{"formula": "SrCaI4", "sg": "P2/m", "case": "(100) biaxial strain, ε = -1%", "xc": "r2SCAN+D3(BJ)", "E_strained − E_unstrained [meV/atom]": 0.855, "average in-plane stress (tensile positive) [GPa]": -0.322}
{"formula": "cubic BAs", "case": "[110] axis strained uniaxially by +1.6%", "xc": "HSE06 hybrid DFT", "cell volume per atom [Å3/atom]": 14, "experiment": "unstrained BAs (F-43m): volume = 13.63 Å³/atom (diffraction)"}
{"formula": "hexagonal close-packed Ni", "xc": "r2SCAN meta-GGA", "lowest zone-center optical phonon frequency (negative if imaginary) [cm⁻¹]": 110.8}
{"formula": "La6CoO12", "sg": "R-3", "xc": "r2SCAN meta-GGA", "lowest zone-center optical phonon frequency (negative if imaginary) [cm⁻¹]": -137.5}
{"formula": "VCoGe", "sg": "P63/mmc", "case": "(0001) biaxial strain, ε = -1.6%", "xc": "PET-OMAD-S (machine-learned potential)", "cell volume per atom [Å3/atom]": 12}
{"formula": "ErPtBi", "sg": "F-43m", "xc": "HSEsol", "calculated energy band gap [eV]": 0.0}
{"formula": "LaH2Br", "sg": "R-3m", "case": "6 GPa", "xc": "r2SCAN+D3(BJ)", "cell volume per atom [Å3/atom]": 16}
{"formula": "Sc2GeSb2Te7", "sg": "P-3m1", "case": "(0001) biaxial strain, ε = +2%", "xc": "B3PW91", "calculated minimum vertical band gap [eV]": 1.373}
{"formula": "CaPdAu", "sg": "Imma", "xc": "optPBE-vdW", "density of states N(E) averaged over approximately EF ± 0.2 eV [states/eV per atom]": 0.320}
{"formula": "CaMg3PAsI2", "sg": "Pm", "xc": "GGA-PBEsol", "theoretical density [g/cm^3]": 3.870, "nearest-neighbor distance averaged over all atoms [Å]": 2.756, "lattice parameter a [Å]": 7.073, "b-axis length [Å]": 4.103, "c [Å]": 7.366, "conventional unit cell angle β [deg]": 108.4}
{"formula": "W2SeS2Te", "sg": "Cm", "xc": "HSE06 hybrid DFT", "calculated energy band gap [eV]": 0.9}
{"formula": "SnB2TiS6", "sg": "R-3", "case": "(0001) biaxial strain, ε = +1%", "xc": "PET-OMat-S (machine-learned potential)", "E_strained − E_unstrained [meV/atom]": 1.287, "average in-plane stress (tensile positive) [GPa]": 1.038}
{"formula": "ZrSn2S4Se2", "sg": "Cm", "xc": "r2SCAN+rVV10", "enthalpy of formation [eV/atom]": -0.9}
{"formula": "RaAu2F6", "sg": "Immm", "xc": "GGA-PBEsol", "remark": "without LO-TO splitting", "highest optical phonon frequency at Γ [cm⁻¹]": 523}
{"formula": "Mg4STe2Se", "sg": "Pm", "xc": "r2SCAN meta-GGA", "electron effective mass m* [m0]": 0.25}
{"formula": "MgCd5Te6", "sg": "C222", "xc": "HSE06 hybrid DFT", "calculated minimum vertical band gap [eV]": 1.784}
{"formula": "Nb3W2", "sg": "I4/mmm", "xc": "HSE06 hybrid DFT", "calculated energy band gap [eV]": 0.0}
{"formula": "CdO", "sg": "F-43m", "xc": "r2SCAN meta-GGA", "cell volume per atom [Å3/atom]": 16, "experiment": "CdO (Fm-3m): volume = 12.94 Å³/atom (diffraction)"}
{"formula": "Mn2CoGe", "sg": "F-43m", "xc": "PET-OMat-S (machine-learned potential)", "cell volume per atom [Å3/atom]": 12}
{"formula": "Ga2AsSb", "sg": "P3m1", "case": "uniaxial ε_[11-20] = +2.4%, ε⊥ = 0", "xc": "GGA-PBEsol", "E_strained − E_unstrained [meV/atom]": 4.557, "σ (uniaxial, tension positive) [GPa]": 2.381}
{"formula": "SrCaAuGa", "sg": "R3m", "xc": "GGA-PBEsol", "Debye temperature (elastic) [K]": 165.4}
{"formula": "RbYRuH6", "sg": "F-43m", "xc": "HSE06 hybrid DFT", "enthalpy of formation [eV/atom]": -0.4}
{"formula": "Y5Ge", "sg": "C2/m", "xc": "HSE06 hybrid DFT", "cell volume per atom [Å3/atom]": 32}
{"formula": "Rh5Ni", "sg": "P4/mmm", "case": "[001] axis strained uniaxially by -1%", "xc": "HSE06 hybrid DFT", "density of states N(E) averaged over approximately EF ± 0.2 eV [states/eV per atom]": 0.838, "E_strained − E_unstrained [meV/atom]": 1.129, "σ (uniaxial, tension positive) [GPa]": -2.826}
{"formula": "PbHfO3", "sg": "R3m", "case": "(0001) biaxial strain, ε = -1.5%", "xc": "WC", "calculated energy band gap [eV]": 3.0, "experiment": "unstrained PbHfO3 (perovskite, Pbam): band gap = 3.4 eV (optical measurement)"}
{"formula": "AlNb2C2", "sg": "Immm", "case": "at the lattice parameters of ZrNb2C2", "xc": "MACE-MPA-0 (machine-learned potential)", "lowest zone-center optical phonon frequency (negative if imaginary) [cm⁻¹]": -156.6}
{"formula": "Sc2CuAl3", "sg": "Cm", "xc": "MACE-MPA-0 (machine-learned potential)", "cell volume per atom [Å3/atom]": 18}
{"formula": "CaGaAlS4", "sg": "Cmcm", "xc": "GGA-PBEsol", "electron effective mass m* [m0]": 0.49}
{"formula": "Sc2S", "sg": "P-3m1", "xc": "SevenNet-l3i5 (machine-learned potential)", "lowest zone-center optical phonon frequency (negative if imaginary) [cm⁻¹]": 140.7}
{"formula": "Li2BiSbO4", "sg": "P2/m", "xc": "GGA-PBEsol", "calculated energy band gap [eV]": 0.4}
{"formula": "α-VIr", "case": "[010] axis strained uniaxially by +2.4%", "xc": "r2SCAN meta-GGA", "remark": "without LO-TO splitting", "highest optical phonon frequency at Γ [cm⁻¹]": 348}
{"formula": "AgBC4N4", "sg": "P-43m", "xc": "DFT-LDA", "cell volume per atom [Å3/atom]": 18}